Calculated properties

According to DFT-PBE, TiCa$_3$CAs$_2$ (space group P$\bar{6}$m2, #187) (at 1 gigapascals) (remark: not the ground state) has a computed band gap of 0.0 eV. According to r²SCAN+D3(BJ), W2Mo2SSe7 (space group Pm) (+3% biaxial strain in the (001) plane) has an effective mass of electrons of 0.67 m0. At the DFT-PBEsol level, LiInO (space group P$\bar{4}$2m, #111) shows a wavenumber of the lowest-lying optical phonon at the Brillouin zone centre (negative if imaginary) of -185.9 cm⁻¹. At the DFT-PBEsol level, InS (space group I4/mcm, #140) (+2.25% uniaxial strain parallel to [110]) shows a strain energy per atom of 1.185 meV/atom and a σ (uniaxial, tension positive) of 0.723 GPa. At the MACE-MPA-0 (machine-learned potential) level, Ti$_2$SrCaO$_6$ (space group P4mm, #99) (biaxial ε$_∥$ = -1.5%, (001) plane) shows a mean atomic volume of 12 Å3/atom. According to DFT-PBE, AlCrTiC (space group P$\bar{3}$m1, #164) ((0001) in-plane biaxial strain of +2%, no out-of-plane cell relaxation) has a density of electronic states g(E) within roughly 0.2 eV on either side of the Fermi level of 0.484 states/eV per atom, a strain energy per atom of 11.55 meV/atom and a mean biaxial stress (tension positive) of 7.123 GPa. According to DFT-PBE, MoTa$_2$N$_3$ (space group P$\bar{6}$, #174) has a mean atomic volume of 11 Å3/atom. At the DFT-PBEsol level, CrMo$_3$N$_4$ (space group C2/m, #12) (+1% uniaxial strain parallel to [0001]) shows a length of lattice vector a of 4.846 Å, a unit cell dimension b of 2.793 Å, a lattice parameter c of 11.10 Å, a crystal density of 8.748 g/cm³, a mean NN distance of 2.113 Å and a shortest Mo–neighbor distance in the first coordination shell of 2.158 Å. At the MACE-MPA-0 (machine-learned potential) level, TiTaNbNi9 (space group P4mm) (remark: without LO-TO splitting) shows a highest Γ-point phonon frequency of 244 cm⁻¹. At the DFT-PBE level, ZrSnBa$_2$O$_6$ (space group P4/mmm, #123) shows a wavenumber of the lowest-lying optical phonon at the Brillouin zone centre (negative if imaginary) of 83.11 cm⁻¹. According to DFT-PBEsol, Sr$_2$SbF (space group P4/mmm, #123) has an enthalpy of formation of -2.1 eV atom⁻¹. At the PET-OMAD-S (machine-learned potential) level, tetragonal WSi$_2$ shows a mean atomic volume of 13 Å3/atom. Experimentally, WSi2 (I4/mmm) has a volume of 13.48 Å³/atom (diffraction).